DFT results

Compound	Symmetry	System	Functional	Remark	Result	experiment
HgS2	Pa-3	-	DFT-PBE	without LO-TO splitting	top zone-centre optical mode 471 cm-1	-
Gd2O3	P-3m1	on the lattice of La2O3	PBE0	-	largest local magnetic moment (spin contribution) 6.854 μ_B	-
TiTaNbAl₉	Fmm2	-	MACE-MPA-0 (machine-learned potential)	without LO-TO splitting	top zone-centre optical mode 372 cm-1	-
Ru₂PtNiGe₄	Pm	-	MACE-MPA-0 (machine-learned potential)	-	polycrystalline shear modulus in the Voigt-Reuss-Hill approximation 51.52 GPa; Young's modulus (Voigt–Reuss–Hill average) 136.8 GPa	-
MgSiN₂	P3m1	-	hybrid DFT (HSE06)	-	calculated energy gap 2.74 eV	MgSiN2 (Pna21): band gap = 5.6 eV (X-ray emission and absorption)
YSc2N3	Immm	-	rev-vdW-DF2	-	lowest Γ-point phonon frequency excluding acoustic modes (imaginary reported as negative) 143.8 cm-1	-
PbZnSeTe	P3m1	-	DFT (LDA)	-	D_calc 6.608 g/cm3; avg. NN distance r_NN 2.620 Å; a-axis lattice constant 4.045 Å; c 8.500 Å; average distance from the Zn site to its 4 nearest neighbors 2.489 Å	-
ordered GaAs₀.₂₅P₀.₇₅	P-43m	uniaxially strained by -2.4% along [110]	PET-MAD-S 1.6 (machine-learned potential)	-	E_strain 4.714 meV/atom; uniaxial stress σ (positive in tension) -3.062 GPa	-
V₃Se₄S₂	-	sheet, lattice parameters set to Sn₃Se₄S₂ values	DFT-PBE	-	largest local magnetic moment (spin contribution) 1.524 μ_B	-
ordered NbAs₀.₇₅P₀.₂₅	C2	-	PET-MAD-S 1.6+D3(BJ) (machine-learned potential)	-	lowest Γ-point phonon frequency excluding acoustic modes (imaginary reported as negative) 124.6 cm-1	-
YAl3O6	R3	-	TPSS	-	calculated minimum vertical band gap 5.377 eV	-
ordered In₀.₄Ga₀.₂Al₀.₄P	R3m	uniaxially strained by +3.6% along [1-100]	DFT (r2SCAN)	-	strain averaged over the two transverse directions -0.861 %	-
zinc-blende BP	F-43m	+3% strain along the [111] axis, no transverse cell relaxation	DFT (r2SCAN)	without LO-TO splitting	top zone-centre optical mode 807 cm-1	unstrained BP (zinc blende, F-43m): highest zone-centre phonon = 794 cm⁻¹ (300 K, Raman scattering)
L12 Ni₃Pd	-	-	DFT-PBEsol	-	atomic volume 11.5 Å3/atom	-
GeS	R3m	-	DFT-PBEsol	-	lowest Γ-point phonon frequency excluding acoustic modes (imaginary reported as negative) 88.79 cm-1	-
WPt	P4/nmm	-	PET-OMat-S (machine-learned potential)	-	polycrystalline shear modulus in the Voigt-Reuss-Hill approximation 85.36 GPa; Young's modulus (Voigt–Reuss–Hill average) 230.1 GPa; isotropic Poisson ratio (VRH) 0.348; longitudinal wave speed c_L in a polycrystal 4.285 km/s; transverse sound velocity v_t of the polycrystalline aggregate 2.070 km/s; θ_D from the mean sound velocity 276.1 K	-
GaNO₄	I-4	-	GW (G0W0 from PBE)	-	calculated minimum vertical band gap 7.540 eV	-
GaSbTe3	R3m	-	DFT (LDA)	-	E_f -0.14 eV atom⁻¹	-
SnPb₄S₄Se	R3m	-	PBE+rVV10L	-	atomic volume 26.6 Å3/atom	-
ordered VS₀.₅Se₁.₅	P-3m1	-	DFT (LDA)	-	N(E) within ~0.4 eV of E_F 0.667 states/eV per atom; spin polarisation of the electronic states near the Fermi level -8.82 %; largest local magnetic moment (spin contribution) 0.605 μ_B	-
CsFe₂SiAs	I4mm	alternating spin-up and spin-down (110) planes	SCAN	-	magnetization M 0.00 Bohr magnetons per atom	-
ordered Ga₀.₅Al₀.₅P₀.₇₅As₀.₂₅	Pm	uniaxially strained by +1.2% along [100]	DFT-PBEsol	-	atomic volume 21.0 Å3/atom	-
ordered Sn₀.₅Ge₀.₂₅Si₀.₂₅	P-4m2	under biaxial strain of -1.5% in the (001) plane	PET-OMat-S (machine-learned potential)	-	E_strain 3.446 meV/atom; half-trace of the in-plane stress tensor (compression negative) -1.294 GPa	-
TiZr2TaSe8	C2/m	+1.5% biaxial strain in the (100) plane, other dimensions held	GFN1-xTB (tight binding)	doubtful: it relaxed to a cell whose proportions differ from the given one's by over 8%	calculated energy gap 0.00 eV	-
half-Heusler CdCuSb	-	lattice parameters set to MgCuSb values	DFT (r2SCAN)	-	N(E) within ~0.2 eV of E_F 0.265 states/eV per atom; mean Fermi speed 8.502 10⁵ m/s	-
Sn2Si5Ge7	Imm2	Imm2 order with 48% unlike pairs	GFN1-xTB (tight binding)	-	calculated energy gap 0.26 eV	-
Ta₂Si₃C₅	R3m	-	DFT-PBEsol	-	D_calc 6.924 g/cm3; avg. NN distance r_NN 1.797 Å; a-axis lattice constant 3.143 Å; c 42.56 Å; mean first-shell distance at the Ta site 2.080 Å	-
zinc-blende CdTe	-	under biaxial strain of +0.75% in the (001) plane	WC+SOC	-	calculated minimum vertical band gap 0.213 eV	unstrained CdTe (F-43m): band gap = 1.56 eV (0 K)
Sc3BSn	Pm-3m	-1% uniaxial strain along [111]	DFT-PBE	-	E_strain 0.963 meV/atom; uniaxial stress σ (positive in tension) -1.479 GPa	-
MgZn4O5	I-4m2	at 5 GPa	DFT (r2SCAN)	-	volume change -3.145 %	-
Pt2Ge	P63/mmc	-	DFT-PBEsol	-	N(E) within ~0.2 eV of E_F 0.539 states/eV per atom	-
BiSbSe₄	P-6m2	-	WC	-	N(E) within ~0.2 eV of E_F 0.661 states/eV per atom	-